Formula & Symmetry & System & lab value & Theory & Volume [Å³/atom] \\
\hline
willemite-II N4Si3 & - & -2% biaxial strain in the (001) plane & unstrained N4Si3 (P63/m): volume = 10.40 Å³/atom (295 K, diffraction) & PET-OMAD-S (machine-learned potential) & 9.4 \\
ThCr2Si2-type As2BaCo2 & - & spins alternating (110) planes & - & DFT-PBE & 19.8 \\
hafnium zirconium nitride (HfZrN2) & P-6m2 & -3.6% biaxial strain in the (0001) plane & - & PET-MAD-S 1.6 (machine-learned potential) & 11.1 \\
ε-Ag2O11V4 & - & - & volume = 12.13 Å³/atom (diffraction) & PBE+U & 12.6 \\
lanthanum platinum antimonide (LaPtSb) & P-6m2 & - & - & DFT-PBEsol & 24.7 \\
yttrium lutetium aluminum oxide (YLuAl2O6) & I-42m & at 10 GPa & - & PET-OMat-S (machine-learned potential) & 9.7 \\
BaSrHfSnO6 & P4/nmm & - & - & DFT-PBEsol & 13.9 \\
tetragonal O3SrTi & - & - & volume = 11.84 Å³/atom (diffraction) & DFT-PBEsol & 11.8 \\
Bi2RuAlO6 & P4/mmm & - & - & CHGNet 0.3.0 (machine-learned potential) & 11.9 \\
tantalum tungsten molybdenum nitride (TaWMoN3) & R3 & +0.75% biaxial strain in the (0001) plane & - & optB88-vdW & 10.6 \\
scandium indium gallium nitride (Sc2In3GaN6) & P4mm & +2.4% uniaxial strain along [001] & - & PET-OMAD-S (machine-learned potential) & 11.8 \\
tungsten molybdenum nitride (WMo7N8) & Cm & -1.5% biaxial strain in the (010) plane & - & DFT-PBE & 10.0 \\